DFT results

| Crystal | Symmetry | measured | Theory | Result |
|---|---|---|---|---|
| HgAsS3 | P-1 | - | r²SCAN, of the electrons alone, at long wavelengths | birefringence 0.223; n 2.830 |
| NaTaMoO6 | Cm | - | r²SCAN, of the electrons alone, at long wavelengths | birefringence 0.270; n 1.943 |
| GaSe | P-6m2 | size of the birefringence = 0.34 (hexagonal, P-6m2, approximate), refractive index = 2.993 (at 630 nm, in the basal plane, quoted from Abdullaev 1975) | r²SCAN, of the electrons alone | birefringence 0.332; n 2.618 |
| Sc3In3SnSe7 | R3 | - | r²SCAN, of the electrons alone, at long wavelengths | birefringence 0.102; n 3.623 |
| BiMgO(BO3) | Pnma | - | HSE06, of the electrons alone, at long wavelengths | birefringence 0.009; n 2.013 |
| Sc(N3)Cl2 | P-1 | - | r²SCAN, of the electrons alone, at long wavelengths | birefringence 0.623; n 1.934 |
| Rb2AtI6Br | P1 | - | r²SCAN, of the electrons alone, at long wavelengths | birefringence 0.758; n 2.122 |
| SiIBr | Pnma | - | r²SCAN, of the electrons alone | birefringence 0.169; n 2.020 |
| K2BC3N3 | Fdd2 | - | r²SCAN, of the electrons alone, at long wavelengths | birefringence 0.194; n 1.697 |
| gallium fluoride | R-3c | refractive index = 1.438 (at 589 nm) | r²SCAN, of the electrons alone, at long wavelengths | birefringence 0.011; n 1.504 |
| LiAuS2 | C2/m | - | r²SCAN, of the electrons alone, at long wavelengths | birefringence 1.994 |
| Ca(OCN)2 | C2/m | - | r²SCAN, of the electrons alone | birefringence 0.309; n 1.622 |
| BiThO3(IO3) | Pca21 | - | r²SCAN, of the electrons alone, at long wavelengths | birefringence 0.083; n 2.252 |
| Al2Te5 | C2/m | - | r²SCAN, of the electrons alone | birefringence 1.213; n 3.165 |
| SrBe3O4 | P-62c | - | r²SCAN, of the electrons alone, at long wavelengths | birefringence 0.015; n 1.726 |
| LuWN3 | Pna21 | - | r²SCAN, of the electrons alone, at long wavelengths | birefringence 0.178; n 3.408 |
| K2SiSb2 | Ibam | - | r²SCAN, of the electrons alone, at long wavelengths | birefringence 0.809; n 2.656 |
| Tl2TeS2 | Cmc21 | - | r²SCAN, of the electrons alone, at long wavelengths | birefringence 0.489; n 3.343 |
| PtZrSe4 | P2/c | - | r²SCAN, of the electrons alone, at long wavelengths | birefringence 1.247; n 3.610 |
| Sr2IrNbO6 | I4/m | - | r²SCAN, of the electrons alone | birefringence 0.032; n 2.574 |
| K4Sr2As2O | I4/mmm | - | r²SCAN, of the electrons alone, at long wavelengths | birefringence 0.131; n 2.382 |
| CsNbB2O6 | Pmn21 | - | r²SCAN, of the electrons alone, at long wavelengths | birefringence 0.055; n 1.814 |
| KBO2 | R-3m | KBO2 (hexagonal, R-3c): refractive index = 1.45 (at 589 nm, along c) | HSE06, of the electrons alone, at long wavelengths | birefringence 0.120; n 1.381 |
| MgSbO(BO3) | Pnma | - | HSE06, of the electrons alone, at long wavelengths | birefringence 0.178; n 1.793 |